Simulation summary

When Mg₄PI₅ [P2₁/m, no. 11] is calculated with r2SCAN meta-GGA, the calculated smallest valence-to-conduction band separation at the same k-point is 2.76 eV.
When WPO5F [P21/c] is calculated with HSE06+D3, the calculated smallest valence-to-conduction band separation at the same k-point is 4.01 eV and the D_calc is 4.84 g/cm3.
When PtZn₆O₈ [C2/m, no. 12] is calculated with HSE06 hybrid DFT, the calculated smallest valence-to-conduction band separation at the same k-point is 2.91 eV, the calculated E_g^SOC is 2.70 eV, the D_calc is 6.60 g/cm3 and the energy relative to the most stable decomposition products is 49 meV atom⁻¹.
When GeSi3 [I-42d] is calculated with HSE06+D3, the calculated smallest valence-to-conduction band separation at the same k-point is 1.13 eV, the calculated E_g^SOC is 1.00 eV, the D_calc is 3.24 g/cm3 and the energy relative to the most stable decomposition products is 9 meV atom⁻¹.
Measurements on In2CaS4 (Fd-3m) find an optical gap of 2.03 eV (powder, direct, hydrothermal microspheres, UV-Vis DRS Tauc plot). When In₂CaS₄ [Fddd, no. 70] is calculated with HSE06 hybrid DFT, the calculated smallest valence-to-conduction band separation at the same k-point is 3.24 eV.
When TlGeTeO6 [P312] is calculated with HSE06 hybrid DFT, the calculated smallest valence-to-conduction band separation at the same k-point is 2.15 eV and the calculated E_g^SOC is 1.73 eV.
When Y₄N₂Po₃ [C2/m, no. 12] is calculated with HSE06 hybrid DFT, the calculated smallest valence-to-conduction band separation at the same k-point is 1.20 eV and the calculated E_g^SOC is 0.23 eV.
When BiK₃S₃ [P2₁3, no. 198] is calculated with r²SCAN+rVV10, the calculated smallest valence-to-conduction band separation at the same k-point is 2.87 eV.
When Er₃SmS₆ [P2₁/m, no. 11] is calculated with HSE06 hybrid DFT (remark: 4f levels left out), the calculated smallest valence-to-conduction band separation at the same k-point is 1.83 eV.
When Ac₅AsP₄ [P6₃/mmc, no. 194] is calculated with HSE06 hybrid DFT, the calculated smallest valence-to-conduction band separation at the same k-point is 0.74 eV.
Experimentally, BP (F-43m) has a smallest direct gap of 4.25 eV (film, photo- and electroreflectance). Experimentally, BP (sphalerite, F-43m) has a density of 2.9 g/cm³ (low-temperature form). When BP [P6₃mc, no. 186] is calculated with HSE06 hybrid DFT, the calculated smallest valence-to-conduction band separation at the same k-point is 3.79 eV and the D_calc is 3.00 g/cm3.
Experimentally, WSeS (alloy, P63/mmc) has an optical gap of 1.77 eV (1 layer, micro-photoluminescence peak). We ran HSE06 hybrid DFT on WSeS [Pc] and found that its calculated smallest valence-to-conduction band separation at the same k-point is 1.94 eV.
We ran r2SCAN meta-GGA on Zr₅Ca₂O₁₂ [P-1, no. 2] and found that its calculated smallest valence-to-conduction band separation at the same k-point is 4.55 eV.
When SrTl₂O₂ [P6₃mc, no. 186] is calculated with HSE06 hybrid DFT, the calculated smallest valence-to-conduction band separation at the same k-point is 2.55 eV and the calculated E_g^SOC is 2.38 eV.
We ran HSE06 hybrid DFT on InLaO₃ [R-3, no. 148] and found that its calculated smallest valence-to-conduction band separation at the same k-point is 3.51 eV, its calculated E_g^SOC is 3.50 eV, its D_calc is 6.45 g/cm3 and its energy relative to the most stable decomposition products is 95 meV atom⁻¹.
When La2O3 (C-form, Ia-3) is measured, the optical gap is 5.6 eV (film, onset of strong absorption, UV absorption edge). We ran HSE06 hybrid DFT on cubic La₂O₃ and found that its calculated smallest valence-to-conduction band separation at the same k-point is 5.09 eV and its calculated E_g^SOC is 4.91 eV.